First-principles data

La2PtGe3 in Imm2
functional: r2SCAN
enthalpy of formation: -1.03 eV per atom

La2 Rh1 Te1 in R-3m
functional: HSE06
enthalpy of formation: -1.32 eV per atom

Al4 Ni1 Rh1 in I422
functional: PBEsol
enthalpy of formation: -0.57 eV per atom

Pb2HgSnS4 in Pmm2
functional: HSE12
calculated energy band gap: 0.00 eV

RuNiAl2 in Fm-3m
functional: r2SCAN
atomic volume: 12.5 Å3/atom

O6 Pd1 Pt2 Sr1 in Cmmm, biaxial ε_∥ = +1.5%, (100) plane
functional: SOGGA
atomic volume: 12.3 Å3/atom

Co1 Si1 V1 in F-43m
functional: MS2
atomic volume: 13.0 Å3/atom
measured: Co1 Si1 V1 (Pnma): volume 12.23 Å³/atom (293 K, diffraction)

BaAg2Cl8 in I422
functional: PBEsol
enthalpy of formation: -0.92 eV per atom

strontium aluminate in Pnma
functional: rigid-ion Morse (force field)
atomic volume: 10.3 Å3/atom
measured: SrAl2O4 (P21): volume 13.71 Å³/atom (diffraction)

Bi2 O7 Sr2 in Imma
functional: PBEsol
calculated smallest direct gap: 0.634 eV

BaZnGa2Al in I-4m2, +2% uniaxial strain along [001]
functional: PET-MAD-S 1.6 (machine-learned potential)
remark: without LO-TO splitting
highest Γ-point phonon frequency: 250 1/cm

CsRbBr2F2 in I4mm
functional: r²SCAN+D3(BJ)
atomic volume: 28.3 Å3/atom

ThCr2Si2-type GdIr2Si2, biaxial ε_∥ = +2%, (001) plane
functional: HSE06
calculated energy band gap: 0.00 eV

Au1 Bi1 Ca2 in Fm-3m, biaxial ε_∥ = -0.75%, (001) plane
functional: HSE06
remark: without LO-TO splitting
highest Γ-point phonon frequency: 176 1/cm

Ga2 Mg1 Te4 in P-42m
functional: PET-OMat-S (machine-learned potential)
atomic volume: 33.3 Å3/atom

Ca1 Co1 Ga1 La1 in F-43m
functional: HSE06
remark: not the ground state
total magnetic moment per atom: 0.40 μB per atom